1. PtIrW₂ (space group #123): r²SCAN calculated band gap 0.00 eV
2. half-Heusler BiPdEr: HSE06 calculated band gap 0.00 eV
3. C54 Al₂Ru, (0 1 0) face, 6.0 Å thick film: HSE03 calculated band gap 0.00 eV [experiment: bulk Al2Ru (Fddd): band gap = 0.3 eV (polycrystal, 95% dense, Arrhenius fit of resistivity above 500 K)]
4. Hg2SeTe (space group Pmn21), (100) surface, 6.7 Å film: HSE06 calculated band gap 1.38 eV
5. Ru5PdGa6 (space group Immm), (001) surface, 12.7 Å film: r2SCAN+rVV10+SOC calculated band gap 0.00 eV
6. Mo3Ti2S5Se5 (space group Cm): PBEsol+DMFT calculated band gap 0.00 eV
7. MnB4 (space group Pnnm): HISS calculated band gap 0.00 eV
8. TiCsSe₂ (space group #15): PBE0 calculated band gap 2.64 eV
9. ZnLaAsN (space group #160), (112̄0) face, 7.9 Å thick film: r²SCAN calculated band gap 0.00 eV
10. CoFe₄ (space group #69): HSE06 calculated band gap 0.00 eV
11. FrZnI3 (space group Cmc21): PBEsol (remark: doubtful: it relaxed to a cell whose proportions differ from the given one's by over 8%) calculated band gap 2.93 eV
12. AgLaSrSe₃ (space group #11), (1 0 0) face, 15.3 Å thick film: PBEsol+D3(BJ) calculated band gap 1.24 eV
13. Ba2Ag6In (space group P-3m1): HSE06 calculated band gap 0.00 eV
14. ZnNiRhTa (space group #119): HISS calculated band gap 0.00 eV
15. BeGeAs2 (space group I-42d), (110) surface, 3.8 Å film: HSE06 calculated band gap 1.58 eV
16. SnCaS₂ (space group #129), (0 0 1) face, 11.4 Å thick film: HSE06 calculated band gap 1.37 eV
17. TaCo2B4 (space group Immm), (001) surface, 12.4 Å film: PBEsol calculated band gap 0.00 eV
18. BiInSc₄N₂ (space group #187): HSE06 calculated band gap 0.00 eV
19. La3Cu2Zn (space group P4/mmm), (110) surface, 7.7 Å film: HISS calculated band gap 0.00 eV
20. V2TiMoO8 (space group Immm), (001) surface, 9.8 Å film: LDA calculated band gap 0.00 eV
21. Ca₂SrN₂ (space group #164): HSE06 calculated band gap 2.58 eV
22. BiZnSrSb (space group #139), (1 0 0) face, 9.0 Å thick film: HISS+SOC calculated band gap 0.00 eV
23. SnAg₂Se₂Te (space group #36), (0 1 0) face, 11.3 Å thick film: HISS calculated band gap 1.74 eV
24. ThOHCl (space group #166): TM calculated band gap 3.71 eV
25. Zn₅MnHf₆ (space group #71): HSE12 calculated band gap 0.00 eV
26. Co2PtNiCu4 (space group P3m1), (11-20) surface, 3.8 Å film: HSE06 calculated band gap 0.00 eV
27. Nb2MoGe2 (space group P4/mbm): AM05 calculated band gap 0.00 eV
28. In₃Mg₄ (space group #176), (0001) face, 5.3 Å thick film: HSE06 calculated band gap 0.00 eV
29. Bi₂O₂Se (space group #15): GW (G₀W₀@PBEsol) calculated band gap 1.71 eV
30. RuV₇ (space group #139), (1 0 0) face, 6.3 Å thick film: HSE06 calculated band gap 0.00 eV
31. Fe2Ir3Zn (space group P4/mmm), (110) surface, 7.6 Å film: LDA calculated band gap 0.00 eV
32. PbAgLa, (112̄0)-oriented film, t ≈ 7 Å, outermost Ag atoms replaced with Cu: PBEsol calculated band gap 0.00 eV